First-principles data

orthorhombic KO (potassium peroxide) in Cmce, uniaxial [100] strain of +1.5%, laterally clamped / mBJ (remark: doubtful) / harmonic mean of the directional hole effective masses 7.888 m_e
orthorhombic Al1 B3 N3 P1 in Imm2 / r2SCAN+D3(BJ) (remark: doubtful) / DOS near E_F (about ±0.2 eV) 0.146 states/eV per atom
orthorhombic Cd2 S2 Se1 Te1 Zn2 in Ama2 / LAK (remark: doubtful: it includes the strain energy of another functional's geometry) / relative energy E_rel (reference: C2 ordering) 18.69 meV/atom
Mn2CuSi in F-43m / OFR2 (remark: doubtful: the cells may be in different spin or electronic states, so their differences needn't come from the stated change) / E_form 0.0 eV atom⁻¹
tetragonal As1 Ir1 Nd1 in I4_1md / SevenNet-l3i5 (machine-learned potential) / E_form -1.0 eV atom⁻¹
orthorhombic Pb1 Rh2 Sn3 in Fmm2 / PET-OMat-S (machine-learned potential) (remark: without LO-TO splitting) / top zone-centre optical mode 206 cm-1
orthorhombic Fe5 Pd1 Pt2 in Imm2 / r2SCAN / DOS near E_F (about ±0.2 eV) 0.865 states/eV per atom / spin polarization near the Fermi level -67.98 % / maximum spin magnetic moment on a single atom 3.034 Bohr magnetons
GdMnSi in P4/nmm, -1% biaxial strain in the (100) plane / PBEsol / DOS near E_F (about ±0.2 eV) 0.666 states/eV per atom / spin polarization near the Fermi level -3.78 % / maximum spin magnetic moment on a single atom 6.908 Bohr magnetons / strain energy 1.591 meV/atom / ⟨σ_∥⟩ (tension positive) -1.223 GPa
orthorhombic Al4 As1 N1 P2 in Pmm2 / mBEEF / E_form -0.7 eV atom⁻¹
β-oxygen, 1.5 GPa / rev-vdW-DF2 (remark: doubtful: the pseudopotential, basis or grid may have caused an error) / mean atomic volume 15 Å3/atom
antiperovskite Cu4N in Pm-3m / LDA / mean atomic volume 11 Å3/atom
trigonal Cu4 In3 Ni4 Pd1 in P3m1 / PET-OMat-S (machine-learned potential) (remark: without LO-TO splitting) / top zone-centre optical mode 233 cm-1
monoclinic C16H8Br2N2O2 in P2_1/c / MACE-MPA-0+D3(BJ) (machine-learned potential) (remark: without LO-TO splitting) / top zone-centre optical mode 3182 cm-1; vs measured: highest zone-centre phonon = 3283 cm⁻¹ (powder, infrared absorption in KBr)
hexagonal Ge1 Mn6 Zn1 in P-6m2 / LDA / net magnetic moment μ 2.2 μ_B/atom
tetragonal Fe1 Ir2 Mo1 in P4/mmm, ε_[001] = +2.4%, uniaxial / r2SCAN+SOC / mean atomic volume 14 Å3/atom
cubic Ni1 Ru7 in Fm-3m / HSE06 / DOS near E_F (about ±0.2 eV) 0.598 states/eV per atom
cubic Ca1 Cu4 In1 in F-43m, 2 GPa / MS1 / DOS near E_F (about ±0.2 eV) 0.453 states/eV per atom
SrO in P63/mmc, -1% biaxial strain in the (11-20) plane / r2SCAN / mean atomic volume 17 Å3/atom; vs measured: unstrained SrO (Fm-3m): volume = 17.18 Å³/atom (diffraction)
hexagonal Mo2 Nb1 Se4 Te2 in P-6m2, ε_[11-20] = -0.8%, uniaxial / TM / DOS near E_F (about ±0.2 eV) 0.384 states/eV per atom / spin polarization near the Fermi level -5.28 % / maximum spin magnetic moment on a single atom 0.277 Bohr magnetons
tetragonal Pd1 Sb3 Sc2 in P-4m2, -0.75% equibiaxial strain in (001) / optB88-vdW / DOS near E_F (about ±0.2 eV) 0.613 states/eV per atom
rhombohedral Ba2 Br1 Sb1 in R-3m / EV93 / average electronic part of the relative permittivity 5.737 / isotropically averaged refractive index n(λ → ∞) 2.395
rhombohedral In1 Mg2 O6 Sb1 in R3 / LAK / mean atomic volume 11 Å3/atom
orthorhombic Co1 Ni3 Si4 V4 in Pmm2, 8 GPa / HISS / DOS near E_F (about ±0.4 eV) 0.258 states/eV per atom
cubic Rh1 Te1 V1 in F-43m / r2SCAN / net magnetic moment μ 0.7 μ_B/atom
tetragonal Al11 Ti5 in P4mm, ε_[110] = +1.2%, uniaxial / HSEsol / DOS near E_F (about ±0.4 eV) 0.313 states/eV per atom
tetragonal Br2 Ca3 Fe2 O5 in I4/mmm, (001) plane strained biaxially by -4.5%, remaining dimensions unchanged / r2SCAN+D3(BJ) / DOS near E_F (about ±0.4 eV) 0.216 states/eV per atom / spin polarization near the Fermi level -48.49 % / maximum spin magnetic moment on a single atom 3.605 Bohr magnetons / strain energy 48.05 meV/atom / ⟨σ_∥⟩ (tension positive) -13.29 GPa
monoclinic Al1 Ga2 N3 Ti6 in C2/m, using the Zr6AlGa2N3 cell parameters / PBEsol / DOS near E_F (about ±0.4 eV) 0.630 states/eV per atom
NiCuSn2 in P21/m / HSE12s / calculated band gap 0.0 eV
Cs2SiH6 in Fm-3m / LDA / compression modulus 24 GPa
rhombohedral Ir3 Sc4 in R-3m / r2SCAN / mean atomic volume 19 Å3/atom
orthorhombic Ge1 Li8 O8 Sn1 in Amm2 / mBJ / harmonic mean of the directional hole effective masses 1.984 m_e
monoclinic Hg2 S1 Se5 Zn4 in Cm / HSE06 / mass per unit volume 6.144 g/cm^3 / mean distance to the closest neighbouring atom 2.463 Å / length of lattice vector a 13.62 Å / unit-cell edge length b 4.101 Å / unit-cell parameter c 11.68 Å / cell angle beta (conventional cell) 115.4 degrees